Crystal; Space group; Case; Functional; Remark; Result; measured
SnGeSi6; Pmm2; neutral Si vacancy (site 3 of 6), 32-atom cell; GGA-PBEsol; doubtful; "net spin moment of the cell 0.132 μB; largest spin moment on one atom 0.020 μB"; -
ordered LaNi2In0.5Ga1.5; P-4m2, #115; neutral gallium-on-lanthanum antisite, 30-atom host supercell; rev-vdW-DF2; -; density of states within about 0.4 eV of the Fermi level 0.708 states/eV per atom; -
Au4NiPdSn8; C2/m, #12; -; GGA-PBEsol; -; energy of formation -0.23 eV/atom; -
Br6CdV2; -; freestanding sheet; r²SCAN; -; ionization energy 5.40 eV; -
O6Ra2TeZn; Fm-3m, #225; neutral interstitial lithium, 30-atom host supercell; MS1; -; "calculated widest gap near the Fermi level 0.805 eV; calculated gap between filled and empty levels 0.000 eV"; -
Co3Ga2Ge2(100); Immm, #71; slab thickness = 9.7 Å; SG4; -; density of states within about 0.2 eV of the Fermi level 0.753 states/eV per atom; -
CuFe2InSe4; I-42m, #121; -; GGA-PBEsol; -; "density of states within about 0.4 eV of the Fermi level 0.682 states/eV per atom; largest spin moment on one atom 2.844 μB"; -
Nb6WZn; I4/mmm, #139; copper-for-zinc substitution, 1 of 4 replaced; r²SCAN; -; "lattice constant a 4.617 Å; lattice constant c 12.97 Å; mean distance from the doped site to its 8 nearest neighbours 2.794 Å; change in volume per atom -0.345 %"; -
BaSrSn2Se4; P2/m; I substituting for Se (next to 1 Ba, 3 Sn and 2 Sr), 1 in 16; r²SCAN; doubtful: it includes the strain energy of another functional's geometry; substitution energy 0.92 eV; -
CaNi2Cu4; I4/mmm; -; N12; -; density of states within about 0.2 eV of the Fermi level 0.490 states/eV per atom; -
AlAsGa2N2; Pm, #6; -; r²SCAN; -; "lattice constant a 5.962 Å; lattice constant b 3.437 Å; lattice constant c 8.431 Å"; -
iron vanadate (FeVO4); Imma, #74; -; GGA-PBEsol; -; largest spin moment on one atom 3.525 μB; FeVO4 (P-1): ordered moment 4.51 μB (for Fe, the largest of three sites, along the ellipse's major axis, at 2 K, by neutron diffraction)